DFT results

Compound; Space group; Case; Theory; Remark; Result; observed
monoclinic tin dioxide; C2/m, #12; -; LDA; -; calculated band gap 0.73 eV; SnO2 (tetragonal, P42/mnm): band gap = 3.6 eV
zincblende zinc selenide; F-43m, #216; -; PBE; -; average volume per atom 24.2 Å3/atom; volume = 22.76 Å³/atom (diffraction)
Ti2TaCo3; Cm; -; WC; doubtful: it includes the strain energy of another functional's geometry; formation enthalpy -0.19 eV atom⁻¹; -
GaInO3 II; -; +1% equibiaxial strain in (0001); mBJ; -; calculated lowest direct band-gap energy E_dir 3.901 eV; unstrained GaInO3 (β-Ga2O3 type, C2/m): band gap = 3.3 eV (approximate)
alpha-Si3N4; P31c; +0.8% uniaxial strain along [11-20]; PBE; -; "cell parameter a 7.835 Å; length of lattice vector c 5.669 Å; mass per unit volume 3.076 g/cm3; average nearest-neighbor distance 1.747 Å; shortest N–X distance (X in the first shell) 1.739 Å; distance from nitrogen to the furthest atom in its first coordination sphere 1.768 Å"; "unstrained Si3N4 (trigonal, P31c): a = 7.766, c = 5.615 Å; unstrained Si3N4 (α, P31c): density = 3.2 g/cm³ (300 K)"
NbSeI2; -; 2D sheet; HSE06; -; conduction band minimum below the vacuum level 4.45 eV; -
Cs2RbI3; I4/mmm; +1.5% uniaxial strain along [001]; PBE; -; average volume per atom 59.8 Å3/atom; -
Ti2W; Cmmm; on the lattice of Hf2W; PBEsol; -; "average nearest-neighbor distance 2.805 Å; mean bond length between the Ti site and its 14 nearest neighbours 3.123 Å"; -
cubic Ga4Sb3P; P-43m, #215; +1% (001) biaxial strain, out-of-plane dimension fixed; PET-OMat-S (machine-learned potential); -; "total energy per atom referenced to zero strain 1.960 meV atom⁻¹; direction-averaged in-plane stress σip (positive for tension) 1.092 GPa"; -
hexagonal Ru3LaSi2; P6/mmm, #191; -; r2SCAN; doubtful: it relaxed to a cell whose proportions differ from the given one's by over 8%; density of states within about 0.2 eV of the Fermi energy 0.311 states/eV per atom; -
orthorhombic SnSi2O6; C222, #21; at the lattice parameters of GeSi2O6; PBEsol; -; effective mass of electrons 0.63 m_0; -
NiPS3; C2/m; -; MACE-MPA-0+D3(BJ) (machine-learned potential); -; average volume per atom 18.1 Å3/atom; -